Crystal & Space group & System & Method & Remark & Result & experiment \\
\hline
tetragonal NiBaS$_{2}$ & P4/nmm, tetragonal & - & PET-MAD-S 1.6 (machine-learned potential) & - & volume 21.6 Å³/atom & volume 21.82 Å³/atom (diffraction) \\
rhombohedral Zn$_{4}$MgS$_{4}$Se & R3m, rhombohedral & uniaxially strained by +4.5% along [0001] & PBEsol & doubtful: the cell isn't fully relaxed & hole mass (harmonic mean over directions) 0.489 m_e; energy relative to the unstrained cell 14.40 meV/atom; uniaxial stress, positive in tension 4.925 GPa & - \\
cubic Cu$_{5}$Lu & F$\bar{4}$3m, cubic & -2% equibiaxial strain in (001) & LDA & - & density of states within about 0.2 eV of the Fermi level 0.514 states/eV per atom & - \\
monoclinic ordered Al$_{0.25}$Ga$_{0.75}$P & Cm, monoclinic & - & PET-OMAD-S (machine-learned potential) & - & volume 20.2 Å³/atom & - \\
anatase TiO2 & I41/amd & - & r2SCAN & - & mean electron effective mass 0.64 m_e & electron mass 1 m_e (anatase, smallest effective mass, slightly oxygen-deficient) \\
CaTiO3 & Cmcm & - & PBEsol & doubtful: it includes the strain energy of another functional's geometry & formation energy -3.26 eV/atom & CaTiO3 (Pnma): formation enthalpy -1658.5 kJ/mol (298 K) \\
rhombohedral GeSi$_{13}$ & R3m, rhombohedral & uniaxially strained by -3% along [1$\bar{1}$00] & PBE & - & energy relative to the unstrained cell 9.218 meV/atom; uniaxial stress, positive in tension -4.750 GPa & - \\
monoclinic Al$_{3}$Cu$_{4}$ & C2/m, monoclinic & - & LDA & - & density of states within about 0.2 eV of the Fermi level 0.254 states/eV per atom & - \\
hexagonal magnesium telluride & P6$_{3}$mc, hexagonal & 4.5 GPa & PBE & - & change in volume -10.03 % & - \\
2H-silicon carbide & P6$_{3}$mc, hexagonal & - & HSE06@PBE & - & calculated band gap 3.20 eV & band gap 3.3 eV (2H, 298 K, indirect, approximate) \\
trigonal TaSi$_{3}$C$_{4}$ & P3m1, trigonal & - & MACE-MPA-0 (machine-learned potential) & without LO-TO splitting & highest zone-center phonon frequency 792 cm-1 & - \\
Nb2SSe2Te & P3m1 & - & rev-vdW-DF2 & - & volume 23.1 Å³/atom & - \\
trigonal Ga$_{2}$In$_{2}$SSe$_{3}$ & P3m1, trigonal & - & PBE+D3(BJ) & - & hole mass (harmonic mean over directions) 0.359 m_e; shear modulus (Hill average) 16.04 GPa; Young's modulus (Hill average) 40.62 GPa; elastic constant C11 76.20 GPa; elastic constant C12 22.81 GPa & - \\
NbWS2Te2 & P-6m2 & - & LDA & doubtful: it includes the strain energy of another functional's geometry & formation energy -0.68 eV/atom & - \\
rhombohedral AlInPAs & R3m, rhombohedral & (0001) in-plane biaxial strain of +2%, no out-of-plane cell relaxation & PET-OMAD-S+D3(BJ) (machine-learned potential) & - & energy relative to the unstrained cell 9.582 meV/atom; mean in-plane stress, positive in tension 3.092 GPa & - \\
rhombohedral yttrium orthoaluminate & R$\bar{3}$c, rhombohedral & uniaxially strained by -1.2% along [0001] & PET-OMat-S (machine-learned potential) & - & lowest optical phonon at the zone centre (negative if imaginary) 57.35 cm⁻¹ & - \\
trigonal Ni$_{3}$CoSi$_{2}$ & P$\bar{3}$m1, trigonal & with the lattice vectors of RuNi$_{3}$Si$_{2}$ & PBE & - & mean distance to the nearest neighbour 2.374 Å; mean distance from the Co site to its 14 nearest neighbours 2.599 Å & - \\
MgLaYO4 & I4mm & - & mBJ & - & mean electron effective mass 1.19 m_e & - \\
SnSSe & - & two-dimensional structure, -0.8% in-plane biaxial strain & PBE & - & lowest optical phonon at the zone centre (negative if imaginary) 127.6 cm⁻¹ & - \\
trigonal ordered In$_{0.5}$Al$_{0.5}$Sb & P3m1, trigonal & +2% strain along [11$\bar{2}$0], no Poisson relaxation & GLLB-SC & - & mean electron effective mass 0.06 m_e & - \\
tetragonal NbRuPb$_{2}$O$_{6}$ & P4/mcc, tetragonal & - & PBE & - & formation energy -1.58 eV/atom & - \\
tetragonal ordered Sc$_{0.5}$In$_{0.5}$N & P4/mmm, tetragonal & - & PET-MAD-S 1.6 (machine-learned potential) & - & lowest optical phonon at the zone centre (negative if imaginary) 169.8 cm⁻¹ & - \\
orthorhombic ordered Ge$_{0.5}$Si$_{0.5}$O$_{2}$ & Cmmm, orthorhombic & uniaxially strained by -2% along [100] & mBJ & - & calculated band gap 4.89 eV & - \\
monoclinic MoTi$_{3}$Si$_{4}$ & Pm, monoclinic & - & PET-MAD-S 1.6 (machine-learned potential) & without LO-TO splitting & highest zone-center phonon frequency 465 cm-1 & - \\